| formula | space group | system | method | remark | result | experiment |
|---|---|---|---|---|---|---|
| MnAlGe | Pnma | neutral Mn-on-Ge antisite defect (Mn_Ge), 24-atom host supercell, chemical potentials taken from the elemental phases | PBEsol | doubtful | defect formation enthalpy ΔHf 1.22 eV | - |
| Zr2TiSi2 | P4/mbm | (100) face, 13.6 Å slab | r²SCAN | - | vacuum work function 3.45 eV | - |
| Y5TiN6 | C2/m | (010) face, 5.0 Å slab | HISS+SOC | - | theoretical band gap 0.00 eV | - |
| La3Cu3Bi4 | I-43d | As substituting for Bi, 1 in 16 | r²SCAN | - | substitutional energy -0.41 eV | - |
| ZnO2 | Pa-3 | - | LDA+U | - | theoretical widest band gap in the vicinity of the Fermi level 2.639 eV; theoretical HOMO-LUMO energy gap ΔEHL 2.639 eV | ZnO2 (Pa-3): band gap 4.6 eV (nanostructure, optical absorption) |
| NiSi | Pmmn | (100) face, 5.9 Å slab | PBEsol | - | surface energy per unit area 1.79 J m⁻² | - |
| TiCoSi | P21/m | (010) surface, 7.3 Å film | HSE06 | - | electronic density of states near the Fermi level (within about 0.2 eV) 0.433 states/eV per atom | - |
| TaMo6 | R-3m | (10-11) surface, 7.6 Å film | BEEF-vdW | - | theoretical band gap 0.00 eV | - |
| HfZr2NbN4 | P4/mmm | (110) face, 4.5 Å slab | HSE03 | doubtful: it includes the strain energy of another functional's geometry | surface energy per unit area 1.48 J m⁻² | - |
| Zr2TaC2 | C2/c | neutral Zr-site vacancy (V_Zr) (site 2 of 2), 30-atom host supercell, chemical potentials taken from the elemental phases | PBEsol | - | defect formation enthalpy ΔHf 5.69 eV | - |
| ScAuSnS2Se | Cmcm | (010) face, 14.0 Å slab | r²SCAN | - | surface energy per unit area 0.26 J m⁻² | - |
| Sr2Au3Ga6 | P31m | neutral Au self-interstitial (Au_i), 33 atoms/cell | r²SCAN | - | displacement d_max of the most displaced host atom 0.571 Å | - |